DFT results

| Crystal | Symmetry | System | experimental value | Functional | Result |
|---|---|---|---|---|---|
| K<sub>6</sub>Mn<sub>7</sub>O<sub>14</sub> | R-3 | - | - | PBE+U | lattice constant a 8.288 Å; lattice constant c 18.26 Å |
| CsSnClI2 | P4/mmm | at 1 GPa | - | PBE | lattice constant a 6.240 Å; lattice constant c 5.478 Å; density 4.211 g/cm³; mean distance to the nearest neighbour 3.174 Å; shortest distance from I to its first shell of neighbours 3.120 Å; longest distance from I to its first shell of neighbours 3.120 Å |
| stannite Cu2MnSnS4 | I-42m | -0.75% biaxial strain in the (001) plane | unstrained Cu2MnSnS4 (I-42m): a = 5.52, c = 10.812 Å (295 K, powder XRD); unstrained Cu2MnSnS4 (tetragonal, I-42m): density = 4.38 g/cm³ | PBEsol | lattice constant a 5.375 Å; lattice constant c 10.79 Å; density 4.572 g/cm³; mean distance to the nearest neighbour 2.300 Å; shortest distance from Sn to its first shell of neighbours 2.456 Å; longest distance from Sn to its first shell of neighbours 2.456 Å |
| cuprite cuprous oxide | - | - | a = 4.27 Å (cuprite, 299 K), density = 6 g/cm³ (cubic) | PBE | lattice constant a 4.309 Å; density 5.941 g/cm³; mean distance to the nearest neighbour 1.866 Å; shortest distance from O to its first shell of neighbours 1.866 Å; longest distance from O to its first shell of neighbours 1.866 Å |